Task: estimate the r2SCAN+rVV10 result for Ca5Ga2As6(041) surface (Pbam).
Answer: work function 4.16 eV

Q: What does DFT (r2SCAN) give for MnRhGe(210) surface (Pnma)?
A: The work function is 4.48 eV.

Task: estimate the r2SCAN+rVV10 result for Hf2AsTe2(0001) surface (R-3m).
Answer: work function 4.87 eV

Q: What does DFT (r2SCAN) give for the (121) surface of Ce3Ag4Sn4 (Immm)?
A: The work function is 3.84 eV.

Task: estimate the DFT (r2SCAN) result for Li2Au4In3(100) surface (C2/m).
Answer: work function 3.87 eV

Q: What does DFT (r2SCAN) give for CaPd5As2(110) surface (Immm)?
A: The work function is 3.86 eV.

Task: estimate the DFT (r2SCAN) result for K4Au7Ge2(10-17) surface (R-3m).
Answer: work function 3.17 eV

Q: What does DFT (r2SCAN) give for the (111) surface of Gd2Tl3Sn3 (Pmmm)?
A: The work function is 3.74 eV.

Task: estimate the DFT (r2SCAN) result for ZrPd2Si2(112) surface (I4/mmm).
Answer: work function 4.65 eV

Task: estimate the DFT (r2SCAN) result for Hf5Sn3(10-12) surface (P6_3/mcm).
Answer: work function 4.13 eV

Q: What does DFT (r2SCAN) give for Li2CuSn(210) surface (Fm-3m)?
A: The work function is 3.44 eV.

Q: What does DFT (PBEsol) give for the (211) surface of HfZnAl (Imma)?
A: The work function is 4.08 eV.

Measurements on LaTe3 (Cmcm) find a work function of 4.7 eV (film, 20 nm, (010) face, Kelvin probe force microscopy immediately after exfoliation).
Q: What does r2SCAN+rVV10 give for lanthanum tritelluride(010) surface (Cmcm)?
A: The work function is 5.22 eV.

Task: estimate the DFT (r2SCAN) result for Zr3SiC2(10-10) surface (P6_3/mmc).
Answer: work function 3.20 eV

Q: What does r2SCAN+rVV10 give for Co3Ga2Ge2(101) surface (Immm)?
A: The work function is 4.87 eV.

Task: estimate the DFT (LDA) result for the (10-10) surface of Ti2ZnC (P63/mmc).
Answer: work function 3.71 eV

Q: What does DFT (PBEsol) give for B20 chromium monogermanide(110) surface?
A: The work function is 4.80 eV.

Q: What does DFT (r2SCAN) give for MnBe2Si(112) surface (I-4m2)?
A: The work function is 4.52 eV.

Task: estimate the DFT (r2SCAN) result for ScW2(311) surface (Fd-3m).
Answer: work function 3.80 eV

Q: What does DFT (r2SCAN) give for LaNiCuSn2(111) surface (P4/nmm) (without spin polarization)?
A: The work function is 3.91 eV.

Q: What does DFT (PBEsol) give for Y2Co3Si(11-23) surface (R-3m) (without spin polarization)?
A: The work function is 3.50 eV.

Q: What does DFT (r2SCAN) give for Ta2Mo5(10-17) surface (R-3m)?
A: The work function is 4.57 eV.

Task: estimate the DFT (r2SCAN) result for the (132) surface of MgAg7Zn4 (Cmmm).
Answer: work function 4.43 eV

Q: What does DFT (r2SCAN) give for the (21-31) surface of PrAg2Al3 (P6/mmm)?
A: The work function is 4.11 eV.

Task: estimate the DFT (PBEsol) result for Y6GaS4(013) surface (Cmcm).
Answer: work function 3.61 eV

Q: What does RPBE give for Ag4ZnGa(110) surface (Pnma)?
A: The work function is 4.05 eV.

Q: What does DFT (r2SCAN) give for AcAg(110) surface (Pm-3m)?
A: The work function is 2.88 eV.

Task: estimate the RPBE result for the (112) surface of Fe3Co (P4/mmm).
Answer: work function 4.07 eV

Q: What does DFT (r2SCAN) give for Ag6TcF12(11-20) surface (R-3)?
A: The work function is 6.30 eV.

Task: estimate the DFT (r2SCAN) result for MnFeAl(110) surface (P4/nmm).
Answer: work function 4.57 eV

Task: estimate the DFT (r2SCAN) result for Pd8Ga2Te(20-1) surface (C2/m).
Answer: work function 4.67 eV

Q: What does r2SCAN+rVV10 give for PrIrCl(0001) surface (R-3m)?
A: The work function is 4.54 eV.